* PtGe2 (platinum digermanide), thin film exposing the (100) face, around 12 angstroms thick, outermost germanium swapped out for lead: rev-vdW-DF2 calculated band gap 0.00 eV
* CsBrF4 (cesium tetrafluoridobromate(III)) [Immm], neutral missing cesium atom, 24-atom cell, μi = μi(pure element): DFT-PBE (remark: doubtful: it includes the strain energy of another functional's geometry) formation energy 5.47 eV
* ordered W0.5Mo0.5Si2(100) surface [C2/m], 7.9 Å thick film: DFT-PBEsol work function 4.53 eV
* C15 HfNi2 [Fd-3m]: DFT-r2SCAN volume 13.4 Å³ per atom; vs lab value: volume = 13.72 Å³/atom (diffraction)
* ordered LiCl0.8Br0.2 [Immm], neutral chlorine interstitial, 30-atom host supercell: DFT-PBEsol largest shift of a host atom 1.266 Å
* HfNbNO3(100) surface [P2_1], 14.9 Å thick film: DFT-PBEsol surface energy 1.37 J/m²
* ordered Cd0.5Zn0.5O [P4/mmm]: PW91 density of states within about 0.2 eV of the Fermi level 0.038 states/eV per atom
* Ga2Al2PAs3 [P-4m2], substitutional germanium on the gallium site, +0.5% biaxial strain in the (001) plane (indexed on the ordered cell), 1 in 8: DFT (LDA) calculated widest gap near the Fermi level 0.802 eV, calculated gap between filled and empty levels 0.000 eV
* ordered Sc0.5In0.5N [C2/m]: vdW-DF-cx (remark: doubtful: it includes the strain energy of another functional's geometry) formation energy -0.97 eV per atom
* TiNbSi2 [Immm]: PET-OMat-S (machine-learned potential) (remark: without LO-TO splitting) highest zone-center phonon 387 cm⁻¹
* ThRu2B2(001) surface [Fddd], 7.5 Å thick film: DFT-r2SCAN density of states within about 0.2 eV of the Fermi level 0.551 states/eV per atom
* Al3InGa2As6 [P1]: DFT-PBEsol energy of mixing from In2GaAs3 and Al2GaAs3 in the Imm2 structure 3.286 meV/atom
* cubic BaSnO3 [Pm-3m]: DFT-PBE shear modulus (Hill average) 88.87 GPa, Young's modulus (Hill average) 218.7 GPa, elastic constant C11 251.0 GPa, elastic constant C12 77.47 GPa, elastic constant C44 90.31 GPa, Poisson's ratio (Hill average) 0.231; vs lab value: shear modulus = 99.9 GPa (cubic, ceramic), Young's modulus = 244 GPa (ceramic, 298 K, 95% dense), Poisson's ratio = 0.221 (polycrystal, 95% dense, ultrasonic pulse-echo)
* CsVAs2Te7(100) surface [C2], 15.9 Å thick film: DFT-PBE work function 4.56 eV
* GaAl2Sb3 [P3m1], P substituting for Sb (next to 1 Al and 3 Ga), 1 in 12: revTPSS (remark: doubtful: it includes the strain energy of another functional's geometry) substitution energy -0.22 eV
* Al4N3P [P3m1], substitutional sulfur on the phosphorus site, 1/4 substitution: PBE+D3 (remark: doubtful: it includes the strain energy of another functional's geometry) substitution energy -0.69 eV
* MnP-type nickel monosilicide(110) surface, 8.4 Å thick film: DFT-PBE work function 4.60 eV; vs lab value: NiSi (Pnma): work function = 4.84 eV (approximate value)
* lautite (CuAsS), (010) surface plane, 5.7 Å thick film: DFT-PBE surface energy 0.37 J/m²
* Zr3Cd(111) surface [Pm-3m], 5.1 Å thick film: DFT-PBEsol surface energy 1.70 J/m²
* Ag [R-3m], (11-20) surface, 4.3 Å film: DFT-PBEsol density of states within about 0.2 eV of the Fermi level 0.255 states/eV per atom
* AlBSb2 [R3m]: DFT-r2SCAN density of states within about 0.2 eV of the Fermi level 0.020 states/eV per atom
* hexagonal Laves phase Be2V(10-10) surface, 11.3 Å thick film: DFT-PBE (remark: doubtful: it includes the strain energy of another functional's geometry) surface energy 3.21 J/m²
* ZrSnS4 [P2/m], nanosheet, 1 layer thick: HSE03 calculated smallest direct gap 1.594 eV
* ZrGe3O8 [Immm]: HSE06@PBE calculated widest gap near the Fermi level 3.371 eV, calculated gap between filled and empty levels 3.371 eV